First-principles data

## Li2SrNb2O7 [I4/mmm], +3% biaxial strain in the (001) plane, other dimensions held
PBEsol results
remark: doubtful: the differences between the cells may be largely numerical noise or rounding
effective mass of electrons: 0.42 m₀

## BiMnO4 [Cmcm, No. 63]
PBEsol results
average volume per atom: 11.8 A^3/atom

## CoPS3 [C2/m, No. 12]
rev-vdW-DF2 results
near-Fermi-level density of states (DOS, window half-width ≈ 0.2 eV): 0.411 states/eV per atom

## VSeTe, ultrathin sheet, +0.5% in-plane biaxial strain
PBEsol results
calculated Eg: 0.15 eV

## tetragonal WO3 [P4/ncc]
rSCAN results
remark: doubtful: it includes the strain energy of another functional's geometry
E_form: -2.29 eV atom⁻¹
measured: WO3 (monoclinic, P21/c): formation enthalpy = -842.7 kJ/mol (298 K)

## B2 RuAl [Pm-3m]
PBE results
near-Fermi-level density of states (DOS, window half-width ≈ 0.2 eV): 0.808 states/eV per atom
average band velocity magnitude at EF: 5.500 10⁵ m/s

## Sc3GaO6 [R3, No. 146]
r²SCAN results
E_form: -3.39 eV atom⁻¹

## Zn9Co2K [P6/mmm, No. 191], at p = 3 GPa
r²SCAN results
remark: doubtful: the cell's symmetry or starting geometry may have kept it from a lower structure
unit cell dimension a: 7.912 angstrom
unit-cell edge length c: 3.624 angstrom
theoretical density: 6.299 g/cc
average nearest-neighbor distance ⟨dNN⟩: 2.467 angstrom
shortest K nearest-neighbour distance: 3.422 angstrom
largest K–ligand distance in the first coordination shell: 3.956 angstrom

## PbO [Pmn2_1, No. 31], (010) in-plane biaxial strain of -0.8%
rev-vdW-DF2 results
unit cell dimension a: 3.500 angstrom
unit cell dimension b: 6.090 angstrom
unit-cell edge length c: 3.542 angstrom
theoretical density: 9.818 g/cc
average nearest-neighbor distance ⟨dNN⟩: 2.251 angstrom
shortest Pb nearest-neighbour distance: 2.251 angstrom
measured: PbO (phase not stated): density = 9.53 g/cm³ (specific gravity; yellow lead oxide, sold as litharge)

## Ni5Ca [P6/mmm, No. 191]
PBE results
net spin moment: 0.38 Bohr magnetons per atom

## FeCuOSe [P3m1, No. 156]
HSE03 results
remark: not the ground state
largest atomic spin magnetic moment: 3.600 Bohr magnetons

## Ge3Si5 [Cm, No. 8], under uniaxial strain of +2% in the [100] direction
GFN1-xTB (tight binding) results
average volume per atom: 23.1 A^3/atom

## Rh [Fm-3m]
LDA results
average volume per atom: 13.3 A^3/atom
measured: volume = 13.75 Å³/atom (diffraction)

## LaMnCo [Imma], -3% biaxial strain in the (001) plane
LDA (VWN) results
near-Fermi-level density of states (DOS, window half-width ≈ 0.2 eV): 0.977 states/eV per atom
spin polarisation in the vicinity of the Fermi level: -14.53 %
largest atomic spin magnetic moment: 2.547 Bohr magnetons

## Co3Pt2Cu3Al8 [Pmm2], +1.2% biaxial strain in the (001) plane
vdW-DF-C09 results
near-Fermi-level density of states (DOS, window half-width ≈ 0.4 eV): 0.397 states/eV per atom

## CaPb2Cl6 [I4/mmm, No. 139]
PBEsol results
effective mass of electrons: 0.74 m₀